DFT results

G0W0 from HSE06 run on CuV2O6 (copper metavanadate) (space group #2) finished: smallest direct QP gap between same-spin bands from one-shot GW on HSE06 = 4.26 eV, exchange splitting of the conduction band minimum from G0W0 on top of HSE06 = 0.00 eV, Eg (G0W0/HSE06) = 4.18 eV, splitting between majority- and minority-spin valence band edges in HSE06-based G0W0 = 0.00 eV
G0W0 from HSE06 run on MnFe2O4 (manganese ferrite) (space group #74) finished: smallest direct QP gap between same-spin bands from one-shot GW on HSE06 = 2.67 eV, exchange splitting of the conduction band minimum from G0W0 on top of HSE06 = 0.79 eV, Eg (G0W0/HSE06) = 1.85 eV, splitting between majority- and minority-spin valence band edges in HSE06-based G0W0 = 1.94 eV [expt.: MnFe2O4 (Fd-3m): band gap = 1.5 eV (nanostructure, 6 nm, diffuse reflectance)]
G0W0 from HSE06 run on trirutile V2WO6 finished: smallest direct QP gap between same-spin bands from one-shot GW on HSE06 = 2.25 eV, exchange splitting of the conduction band minimum from G0W0 on top of HSE06 = 0.00 eV, Eg (G0W0/HSE06) = 2.22 eV, splitting between majority- and minority-spin valence band edges in HSE06-based G0W0 = 0.00 eV
G0W0 from HSE06 run on VB2O4 (space group #15) finished: smallest direct QP gap between same-spin bands from one-shot GW on HSE06 = 6.13 eV, exchange splitting of the conduction band minimum from G0W0 on top of HSE06 = 0.00 eV, Eg (G0W0/HSE06) = 6.11 eV, splitting between majority- and minority-spin valence band edges in HSE06-based G0W0 = 0.00 eV